Relaxed structures from a DFT study of La on Bi's site in SrBi2Ta2O9 (Cmc21)

They can include metastable forms and reference structures, such as a clean host or a free molecule. Learned potentials proposed many of the starting structures, and made any amorphous part.

A periodic cell (Bi15LaO72Sr8Ta16), relaxed in r2SCAN with forces of up to 0.16 eV/Å left:
112
Lattice="0 0 -11.1166 0 11.1055 -5.5583 12.5713 -2.7764 0" pbc="T T T"
O 10.461 8.403 -15.521
O 1.722 8.413 -15.381
O 6.308 8.39 -15.112
O 8.622 4.546 -14.115
O 0 6.705 -14.085
O 3.958 7.299 -14.108
Ta 10.47 4.177 -14.009
Sr 12.558 6.937 -13.97
Ta 2.108 6.957 -14.006
Bi 5.035 4.008 -13.559
Bi 7.553 6.753 -13.514
Bi 5.044 9.539 -13.534
O 2.107 5.461 -12.757
O 10.454 2.69 -12.745
O 10.471 8.243 -12.746
O 1.671 2.711 -12.61
O 10.87 5.494 -12.617
O 1.707 8.262 -12.608
O 6.296 2.716 -12.369
O 6.259 5.47 -12.325
O 6.316 8.244 -12.334
O 3.914 3.73 -11.357
O 8.606 1.019 -11.305
O 12.567 1.639 -11.298
O 8.623 6.567 -11.335
O 3.952 9.335 -11.313
O 0.007 9.961 -11.299
Sr 12.558 -1.39 -11.206
Ta 10.455 1.379 -11.226
Ta 2.077 4.163 -11.233
Sr 12.569 4.164 -11.203
Ta 10.463 6.93 -11.227
Ta 2.107 9.709 -11.229
La 4.826 1.45 -10.85
Bi 5.046 7.119 -10.766
Bi 7.528 -1.225 -10.733
Bi 7.502 4.285 -10.732
O 2.234 0.158 -10.03
O 10.459 2.859 -9.958
O 2.131 5.644 -9.974
O 10.456 8.406 -9.96
O 10.872 0.052 -9.841
O 1.692 2.843 -9.831
O 10.881 5.607 -9.84
O 1.705 8.389 -9.833
O 6.261 5.643 -9.553
O 6.316 8.417 -9.563
O 6.238 0.018 -9.512
O 6.307 2.873 -9.511
O 8.625 -1.032 -8.554
Ta 10.468 -1.375 -8.453
O 0.017 1.122 -8.549
O 3.934 1.786 -8.525
O 8.634 4.562 -8.533
O 0.012 6.702 -8.523
Ta 2.108 6.957 -8.452
O 3.957 7.323 -8.547
Ta 2.089 1.407 -8.435
Sr 12.566 1.406 -8.423
Ta 10.476 4.186 -8.448
Sr 0.005 9.732 -8.427
Bi 7.49 1.229 -8.01
Bi 5.046 3.986 -8.006
Bi 7.55 6.756 -7.983
Bi 5.04 9.519 -8.001
O 2.119 -0.11 -7.218
O 10.467 2.696 -7.187
O 2.117 5.461 -7.197
O 10.467 8.242 -7.186
O 10.885 -0.063 -7.064
O 10.9 5.502 -7.057
O 1.688 2.716 -7.046
O 1.721 8.272 -7.048
O 6.245 -0.076 -6.759
O 6.284 2.674 -6.765
O 6.283 5.454 -6.779
O 6.302 8.229 -6.781
O 8.622 1.006 -5.781
O 8.63 6.551 -5.775
O 3.972 9.385 -5.769
Ta 10.465 1.378 -5.678
O 12.569 1.63 -5.735
O 3.947 3.78 -5.745
Ta 2.108 4.162 -5.672
Ta 10.472 6.929 -5.672
Ta 2.109 9.713 -5.672
O 0.025 9.977 -5.718
Sr 12.564 -1.395 -5.635
Sr 0.008 6.932 -5.641
Bi 7.548 -1.192 -5.195
Bi 5.034 1.563 -5.21
Bi 7.547 4.333 -5.203
Bi 5.045 7.098 -5.197
O 2.124 0.1 -4.423
O 10.454 2.85 -4.401
O 2.107 5.652 -4.417
O 10.865 0.047 -4.285
O 1.708 2.837 -4.273
O 10.876 5.6 -4.286
O 6.266 0.094 -3.993
O 6.3 2.862 -4.004
O 6.276 5.63 -4.003
O 12.568 -1.633 -2.966
O 8.615 -1.019 -2.991
Ta 10.46 -1.372 -2.891
Ta 2.095 1.411 -2.896
Sr 12.56 1.402 -2.876
O 3.952 1.769 -2.903
Bi 7.519 1.234 -2.411
O 2.124 -0.089 -1.646
O 10.86 -0.053 -1.498
O 6.243 -0.087 -1.22

A periodic cell (Bi15LaO72Sr8Ta16, charge +2), relaxed in r2SCAN with forces of up to 0.35 eV/Å left:
112
Lattice="0 0 -11.1166 0 11.1055 -5.5583 12.5713 -2.7764 0" pbc="T T T"
O 10.434 8.415 -15.5
O 1.761 8.424 -15.362
O 6.288 8.38 -15.068
O 12.561 3.952 -14.073
O 8.619 4.574 -14.147
Ta 10.473 4.186 -14.001
Sr 12.562 6.942 -13.959
Ta 2.111 6.966 -13.971
O 3.965 7.284 -14.035
Bi 7.534 6.812 -13.572
Bi 4.97 4.045 -13.471
Bi 5.005 9.514 -13.509
O 2.094 5.455 -12.764
O 10.427 2.696 -12.742
O 10.495 8.265 -12.737
O 1.613 2.707 -12.612
O 10.832 5.501 -12.601
O 1.702 8.278 -12.588
O 6.268 2.633 -12.269
O 6.317 5.458 -12.333
O 6.311 8.233 -12.307
O 8.646 0.923 -11.367
O 3.859 3.668 -11.449
O 12.553 1.662 -11.297
O 8.617 6.668 -11.315
O 3.968 9.316 -11.278
O 0.001 9.966 -11.274
Sr 12.555 -1.401 -11.184
Ta 10.473 1.387 -11.219
Ta 2.05 4.153 -11.23
Sr 12.561 4.185 -11.191
Ta 10.504 6.972 -11.218
Ta 2.135 9.719 -11.215
La 4.561 1.166 -10.959
O 6.323 2.794 -10.793
Bi 7.773 4.578 -10.786
Bi 7.491 -1.213 -10.726
Bi 5.058 7.059 -10.74
O 2.221 0.182 -10.041
O 2.14 5.657 -9.985
O 10.449 2.857 -9.944
O 10.442 8.429 -9.948
O 10.875 0.056 -9.831
O 1.671 2.858 -9.825
O 10.837 5.611 -9.839
O 1.716 8.41 -9.815
O 6.188 0.029 -9.521
O 6.33 5.595 -9.549
O 6.337 8.361 -9.539
O 3.943 1.82 -8.626
O 8.625 -0.973 -8.461
O 0.025 1.131 -8.532
O 8.616 4.533 -8.529
O 0.014 6.736 -8.518
Ta 2.115 6.956 -8.467
O 3.978 7.287 -8.548
Ta 10.488 -1.357 -8.444
Ta 2.1 1.423 -8.424
Sr 12.565 1.422 -8.426
Ta 10.479 4.186 -8.429
Sr 0 9.725 -8.415
Bi 5.03 9.478 -8.012
Bi 7.552 1.098 -7.937
Bi 7.519 6.74 -7.921
Bi 4.906 4.016 -7.76
O 2.15 -0.103 -7.213
O 10.501 2.707 -7.173
O 2.123 5.457 -7.215
O 10.473 8.252 -7.164
O 10.917 -0.041 -7.057
O 1.72 2.725 -7.037
O 10.874 5.517 -7.048
O 1.763 8.272 -7.032
O 6.248 2.64 -6.814
O 6.267 -0.132 -6.724
O 6.207 5.481 -6.706
O 6.27 8.222 -6.741
O 8.619 1.002 -5.854
O 3.953 3.861 -5.803
O 3.978 9.582 -5.777
Ta 10.462 1.38 -5.673
Ta 2.048 4.198 -5.652
O 0.021 4.42 -5.725
O 8.61 6.529 -5.723
Ta 2.077 9.699 -5.665
O 0.02 9.964 -5.693
Sr 0.007 1.389 -5.636
Sr 12.565 4.184 -5.63
Ta 10.448 6.932 -5.648
Bi 7.546 -1.316 -5.208
Bi 5.035 7.077 -5.17
Bi 5.086 1.507 -5.119
Bi 7.553 4.322 -5.107
O 2.146 0.12 -4.422
O 10.448 2.851 -4.4
O 2.113 5.683 -4.418
O 10.853 0.067 -4.283
O 1.754 2.864 -4.263
O 10.88 5.611 -4.275
O 6.307 0.033 -3.998
O 6.253 5.654 -3.983
O 6.287 2.851 -3.901
O 12.558 -1.631 -3.007
Ta 10.504 -1.371 -2.868
O 8.63 -0.983 -2.946
Ta 2.085 1.415 -2.883
Sr 12.551 1.42 -2.86
O 3.954 1.751 -2.803
Bi 7.652 1.04 -2.401
O 2.073 -0.066 -1.631
O 10.904 -0.044 -1.501
O 6.261 -0.138 -1.243

A periodic cell (Bi15LaO72Sr8Ta16, charge +4), relaxed in r2SCAN with forces of up to 0.47 eV/Å left:
112
Lattice="0 0 -11.1166 0 11.1055 -5.5583 12.5713 -2.7764 0" pbc="T T T"
O 10.479 8.381 -15.473
O 1.743 8.393 -15.355
O 6.327 8.368 -15.086
O 8.651 4.566 -14.191
O 3.986 7.265 -14.052
Ta 10.492 4.175 -14.002
O 0.025 6.706 -14.043
Sr 12.569 6.941 -13.962
Ta 2.122 6.951 -13.967
Bi 7.585 6.798 -13.628
Bi 5.046 9.475 -13.489
O 10.47 2.71 -12.698
O 2.161 5.439 -12.747
O 10.45 8.275 -12.693
O 1.899 2.702 -12.552
O 10.846 5.509 -12.616
O 1.727 8.264 -12.576
O 6.367 5.401 -12.487
O 6.361 8.201 -12.304
O 5.615 2.703 -12.115
O 8.584 0.992 -11.302
O 4.12 4.31 -11.294
O 0.06 4.384 -11.305
O 8.634 6.471 -11.278
O 12.541 7.166 -11.283
O 3.988 9.335 -11.256
Sr 0.019 1.367 -11.192
Ta 10.4 1.369 -11.216
Ta 1.953 4.179 -11.216
Sr 12.549 4.183 -11.194
Ta 10.547 6.945 -11.207
Ta 2.144 9.68 -11.2
La 4.491 0.872 -10.865
O 5.15 3.403 -10.883
Bi 7.705 4.588 -10.811
Bi 7.532 -1.219 -10.699
Bi 5.006 7.042 -10.742
O 2.197 0.134 -9.998
O 2.07 5.669 -9.977
O 10.53 2.832 -9.932
O 10.441 8.397 -9.9
O 10.891 0.05 -9.848
O 1.838 2.855 -9.826
O 10.892 5.592 -9.83
O 1.697 8.394 -9.809
O 6.319 5.639 -9.582
O 6.242 0.05 -9.534
O 6.332 8.374 -9.545
O 3.976 1.685 -8.559
O 8.635 4.546 -8.616
O 3.976 7.288 -8.606
O 8.645 -0.982 -8.519
O 0.035 1.162 -8.53
Ta 2.108 6.933 -8.453
Ta 10.508 -1.373 -8.443
Ta 2.125 1.387 -8.381
Sr 0.001 4.176 -8.404
Ta 10.485 4.176 -8.433
O 0.027 6.72 -8.448
Sr 0.01 9.724 -8.412
Bi 5.023 9.473 -8.067
Bi 7.513 6.762 -7.957
Bi 7.597 1.09 -7.9
Bi 4.904 4.011 -7.715
O 2.107 -0.12 -7.17
O 10.461 2.709 -7.151
O 2.187 5.441 -7.203
O 10.911 -0.042 -7.06
O 10.854 5.52 -7.051
O 10.46 8.275 -7.131
O 1.748 2.712 -7.024
O 1.791 8.264 -7.029
O 6.31 2.665 -6.823
O 6.272 8.233 -6.777
O 6.319 -0.18 -6.741
O 6.224 5.483 -6.734
O 8.625 0.985 -5.817
O 3.98 3.823 -5.752
O 0.04 4.412 -5.753
Ta 10.473 1.362 -5.667
O 8.604 6.533 -5.7
O 3.983 9.53 -5.69
Ta 2.049 9.657 -5.659
O 0.047 9.961 -5.734
Sr 0.018 1.377 -5.632
Ta 2.051 4.181 -5.637
Sr 12.561 4.161 -5.639
Ta 10.442 6.916 -5.65
Bi 7.56 -1.339 -5.261
Bi 7.611 4.317 -5.196
Bi 5.019 7.152 -5.218
Bi 5.073 1.501 -5.133
O 2.059 0.074 -4.394
O 10.498 2.811 -4.368
O 2.125 5.655 -4.401
O 10.891 0.035 -4.287
O 10.914 5.591 -4.288
O 1.721 2.853 -4.248
O 6.329 0.017 -4.014
O 6.271 5.645 -4.04
O 6.296 2.902 -3.94
O 3.987 1.692 -3.085
Ta 10.53 -1.371 -2.855
O 8.653 -0.893 -2.903
O 0.013 1.187 -2.889
Ta 2.147 1.388 -2.9
Sr 12.558 1.408 -2.88
Bi 5.001 4.22 -2.681
Bi 7.614 0.991 -2.456
O 2.199 -0.051 -1.594
O 10.896 -0.013 -1.479
O 6.242 -0.127 -1.253

A periodic cell (Bi15LaO72Sr8Ta16, charge +1, atomic moments summing to 0.9 μB), relaxed in r2SCAN with forces of up to 0.17 eV/Å left:
112
Lattice="0 0 -11.1166 0 11.1055 -5.5583 12.5713 -2.7764 0" pbc="T T T"
O 10.442 8.408 -15.513
O 1.745 8.433 -15.373
O 6.297 8.385 -15.104
O 8.614 4.529 -14.112
O 0.008 6.712 -14.114
O 3.964 7.309 -14.091
Ta 10.471 4.178 -14.013
Sr 12.548 6.931 -13.975
Ta 2.108 6.964 -14.003
Bi 5.014 3.969 -13.522
Bi 7.535 6.752 -13.504
Bi 5.02 9.515 -13.523
O 2.106 5.452 -12.781
O 10.469 2.704 -12.739
O 10.489 8.261 -12.739
O 1.665 2.715 -12.616
O 10.868 5.502 -12.626
O 1.706 8.263 -12.608
O 6.305 2.711 -12.328
O 6.245 5.464 -12.307
O 6.304 8.234 -12.326
O 3.909 3.714 -11.368
O 8.605 1.028 -11.318
O 12.569 1.648 -11.294
O 8.618 6.573 -11.34
O 3.952 9.329 -11.325
O 0.016 9.969 -11.301
Sr 12.55 -1.38 -11.221
Ta 10.452 1.387 -11.228
Ta 2.07 4.173 -11.236
Sr 12.563 4.176 -11.202
Ta 10.459 6.935 -11.23
Ta 2.103 9.723 -11.231
La 4.783 1.407 -10.865
Bi 7.474 4.283 -10.751
Bi 5.012 7.112 -10.758
Bi 7.497 -1.247 -10.743
O 2.315 0.197 -10.045
O 2.148 5.669 -9.997
O 10.452 8.406 -9.956
O 10.455 2.858 -9.947
O 10.864 0.051 -9.846
O 1.683 2.86 -9.836
O 10.869 5.613 -9.845
O 1.713 8.413 -9.834
O 6.314 8.384 -9.562
O 6.226 0.018 -9.512
O 6.292 2.866 -9.497
O 6.202 5.595 -9.527
O 0.034 1.116 -8.574
Ta 10.461 -1.369 -8.455
O 8.618 -1.023 -8.514
O 3.925 1.911 -8.498
Ta 10.467 4.199 -8.45
O 8.626 4.562 -8.518
O 0.013 6.728 -8.546
Ta 2.095 6.975 -8.459
O 3.954 7.334 -8.538
Ta 2.054 1.425 -8.438
Sr 12.551 1.431 -8.443
Sr 0.003 9.746 -8.429
Bi 7.529 1.153 -8.003
Bi 7.535 6.739 -7.982
Bi 5.019 9.487 -7.982
Bi 5.101 3.897 -7.938
O 2.138 -0.102 -7.241
O 10.499 2.713 -7.176
O 2.079 5.467 -7.229
O 10.506 8.263 -7.177
O 10.911 -0.047 -7.076
O 1.658 2.72 -7.051
O 10.905 5.523 -7.063
O 1.721 8.281 -7.043
O 6.263 5.418 -6.778
O 6.299 8.209 -6.767
O 6.244 -0.094 -6.741
O 6.327 2.624 -6.738
O 3.955 3.831 -5.937
O 8.63 0.993 -5.805
O 8.621 6.564 -5.801
O 3.976 9.404 -5.793
Ta 10.458 1.379 -5.684
Ta 2.073 4.19 -5.693
O 0.027 4.414 -5.712
Ta 10.458 6.937 -5.675
Ta 2.107 9.724 -5.668
O 0.037 9.988 -5.679
Sr 12.562 -1.392 -5.627
Sr 0.001 6.952 -5.647
Bi 7.549 -1.248 -5.184
Bi 5.078 1.479 -5.202
Bi 5.026 7.087 -5.172
Bi 7.555 4.301 -5.142
O 2.151 0.122 -4.439
O 10.447 2.846 -4.401
O 2.155 5.675 -4.446
O 10.865 0.053 -4.295
O 1.807 2.863 -4.281
O 10.856 5.603 -4.293
O 6.281 0.068 -3.996
O 6.287 2.841 -3.995
O 6.266 5.625 -4.003
O 8.616 -1.023 -2.987
O 0.011 1.174 -3.003
Ta 10.465 -1.362 -2.895
Ta 2.111 1.415 -2.889
Sr 12.566 1.4 -2.877
O 3.975 1.743 -2.82
Bi 7.531 1.214 -2.383
O 2.095 -0.092 -1.657
O 10.863 -0.037 -1.508
O 6.24 -0.102 -1.214

A periodic cell (Bi15LaO72Sr8Ta16, charge +3, atomic moments summing to 0.9 μB), relaxed in r2SCAN with forces of up to 0.30 eV/Å left:
112
Lattice="0 0 -11.1166 0 11.1055 -5.5583 12.5713 -2.7764 0" pbc="T T T"
O 10.438 8.419 -15.504
O 1.76 8.414 -15.356
O 6.291 8.371 -15.066
O 8.622 4.577 -14.164
O 12.565 3.952 -14.067
Ta 10.472 4.186 -13.997
Sr 12.568 6.94 -13.966
Ta 2.107 6.958 -13.959
O 3.967 7.265 -14.024
Bi 4.976 4.157 -13.571
Bi 7.541 6.827 -13.609
Bi 5.006 9.501 -13.505
O 2.099 5.443 -12.758
O 10.426 2.69 -12.747
O 10.467 8.259 -12.741
O 1.624 2.701 -12.61
O 10.834 5.501 -12.599
O 1.7 8.279 -12.58
O 6.362 5.427 -12.372
O 6.151 2.604 -12.266
O 6.32 8.222 -12.307
O 8.644 0.918 -11.37
O 3.873 3.643 -11.426
O 12.553 1.655 -11.292
O 8.622 6.647 -11.3
O 12.557 7.201 -11.273
O 3.981 9.31 -11.27
Sr 12.565 -1.399 -11.173
Ta 10.481 1.392 -11.213
Ta 2.074 4.134 -11.227
Sr 12.56 4.17 -11.194
Ta 10.559 6.984 -11.216
Ta 2.156 9.711 -11.211
La 4.482 1.054 -10.942
O 6.271 2.878 -10.939
Bi 7.856 4.67 -10.767
Bi 7.503 -1.204 -10.711
Bi 5.054 7.047 -10.723
O 2.219 0.173 -10.031
O 2.137 5.648 -9.985
O 10.426 8.439 -9.952
O 10.449 2.864 -9.947
O 10.873 0.057 -9.826
O 1.67 2.847 -9.821
O 10.843 5.616 -9.838
O 1.705 8.408 -9.819
O 6.359 5.619 -9.564
O 6.182 0.044 -9.532
O 6.326 8.377 -9.538
O 3.944 1.786 -8.643
O 3.976 7.294 -8.57
O 8.622 -0.963 -8.466
O 0.021 1.129 -8.518
O 8.636 4.57 -8.534
O 0.011 6.732 -8.514
Ta 2.112 6.945 -8.475
Ta 10.487 -1.355 -8.442
Ta 2.097 1.42 -8.413
Sr 12.567 1.419 -8.428
Ta 10.495 4.186 -8.419
Sr 0.011 9.714 -8.407
Bi 5.019 9.48 -8.029
Bi 7.543 1.086 -7.92
Bi 7.524 6.759 -7.9
Bi 4.907 4.008 -7.74
O 2.137 -0.108 -7.199
O 10.482 2.698 -7.177
O 2.126 5.463 -7.212
O 10.469 8.245 -7.169
O 10.912 -0.044 -7.052
O 1.722 2.724 -7.036
O 10.879 5.514 -7.037
O 1.767 8.27 -7.036
O 6.26 2.639 -6.789
O 6.266 -0.15 -6.727
O 6.201 5.49 -6.701
O 6.25 8.225 -6.743
O 8.613 0.996 -5.838
O 3.95 3.865 -5.805
O 3.976 9.598 -5.757
Ta 10.457 1.374 -5.667
O 0.025 4.422 -5.738
O 8.601 6.539 -5.716
Ta 2.056 9.679 -5.664
O 0.029 9.965 -5.704
Sr 0.018 1.404 -5.637
Ta 2.035 4.201 -5.648
Sr 12.56 4.177 -5.622
Ta 10.439 6.93 -5.643
Bi 7.535 -1.331 -5.246
Bi 5.018 7.094 -5.185
Bi 5.061 1.522 -5.088
Bi 7.548 4.31 -5.116
O 2.135 0.109 -4.413
O 10.454 2.856 -4.407
O 2.113 5.676 -4.409
O 10.862 0.071 -4.278
O 1.741 2.86 -4.262
O 10.885 5.616 -4.274
O 6.322 0.039 -4.01
O 6.23 5.651 -3.978
O 6.247 2.911 -3.912
O 12.555 -1.638 -3
Ta 10.539 -1.376 -2.86
O 8.639 -0.948 -2.925
Ta 2.105 1.417 -2.883
Sr 12.555 1.426 -2.848
O 3.965 1.759 -2.839
Bi 7.683 0.968 -2.411
O 2.106 -0.047 -1.617
O 10.908 -0.048 -1.496
O 6.258 -0.15 -1.241

A periodic cell (Bi15LaO72Sr8Ta16, charge +3, atomic moments summing to 0.9 μB), relaxed in r2SCAN with forces of up to 0.37 eV/Å left:
112
Lattice="0 0 -11.1166 0 11.1055 -5.5583 12.5713 -2.7764 0" pbc="T T T"
O 10.404 8.43 -15.518
O 1.745 8.433 -15.37
O 6.307 8.541 -15.16
O 8.613 4.572 -14.086
O 0.03 6.738 -14.088
Ta 10.472 4.21 -13.985
Ta 2.102 6.979 -13.978
Sr 12.56 6.964 -13.98
O 3.965 7.43 -14.047
Bi 7.554 6.834 -13.582
Bi 4.999 3.955 -13.515
Bi 4.993 9.497 -13.426
O 2.132 5.471 -12.767
O 10.452 2.72 -12.734
O 10.398 8.249 -12.736
O 1.636 2.713 -12.595
O 10.9 5.516 -12.61
O 1.69 8.287 -12.588
O 6.311 5.487 -12.367
O 6.239 2.682 -12.319
O 6.305 8.219 -12.319
O 8.625 0.969 -11.39
O 3.887 3.688 -11.386
O 3.966 9.351 -11.358
O 12.565 1.672 -11.304
O 8.631 6.438 -11.324
O 12.55 7.211 -11.268
Sr 12.549 -1.393 -11.183
La 4.365 1.288 -11.217
Ta 10.456 1.387 -11.222
Ta 2.045 4.175 -11.229
Sr 12.563 4.181 -11.182
Ta 10.516 6.959 -11.218
Ta 2.11 9.729 -11.226
Bi 7.576 -1.363 -10.97
Bi 7.652 4.494 -10.916
Bi 5.049 7.022 -10.752
O 2.198 0.193 -10.044
O 2.131 5.672 -9.988
O 10.404 8.419 -9.963
O 10.45 2.859 -9.945
O 10.866 0.07 -9.839
O 1.668 2.864 -9.832
O 10.86 5.615 -9.828
O 1.724 8.425 -9.824
O 6.056 0.181 -9.735
O 6.349 1.507 -9.707
O 6.285 5.524 -9.607
O 6.33 8.332 -9.551
O 8.599 -0.935 -8.55
O 3.905 1.835 -8.592
O 12.544 -1.627 -8.517
O 8.614 4.543 -8.525
O 0.014 6.73 -8.505
Ta 2.106 6.965 -8.46
O 3.976 7.305 -8.546
Ta 10.448 -1.355 -8.448
Ta 2.09 1.441 -8.426
Sr 12.551 1.421 -8.433
Ta 10.463 4.19 -8.44
Sr 12.567 6.949 -8.406
Bi 7.554 6.668 -7.977
Bi 5.025 9.486 -8.047
Bi 4.93 3.995 -7.821
Bi 7.857 1.18 -7.717
O 2.103 -0.095 -7.215
O 10.45 2.691 -7.168
O 2.124 5.467 -7.216
O 10.494 8.264 -7.173
O 10.846 -0.031 -7.047
O 1.684 2.739 -7.035
O 10.86 5.512 -7.045
O 1.742 8.286 -7.04
O 6.346 2.69 -6.832
O 6.342 8.264 -6.77
O 6.343 -0.034 -6.737
O 6.2 5.496 -6.74
O 3.97 3.841 -5.873
O 8.594 6.608 -5.786
O 3.963 9.559 -5.821
O 8.651 1.046 -5.666
Sr 0.001 1.403 -5.656
Ta 2.095 4.207 -5.665
O 0.031 4.433 -5.719
Ta 10.453 6.941 -5.662
Ta 2.073 9.705 -5.666
O 0.003 9.962 -5.701
Ta 10.546 1.408 -5.621
Sr 0.001 6.983 -5.632
Bi 5.161 1.467 -5.287
Bi 5.035 7.161 -5.177
Bi 7.595 -1.276 -5.079
Bi 7.526 4.365 -5.143
O 2.169 0.122 -4.425
O 10.503 2.881 -4.381
O 2.172 5.692 -4.425
O 10.9 0.063 -4.268
O 1.788 2.88 -4.26
O 10.848 5.626 -4.273
O 6.264 0.041 -3.982
O 6.274 2.869 -4.03
O 6.277 5.741 -4.001
O 8.622 -1.032 -2.964
O 0.006 1.145 -3.019
Ta 10.488 -1.36 -2.87
Ta 2.07 1.42 -2.902
Sr 0.001 4.208 -2.836
O 3.943 1.733 -2.645
Bi 7.519 1.272 -2.333
O 2.081 -0.04 -1.614
O 10.897 -0.043 -1.5
O 6.249 -0.133 -1.219
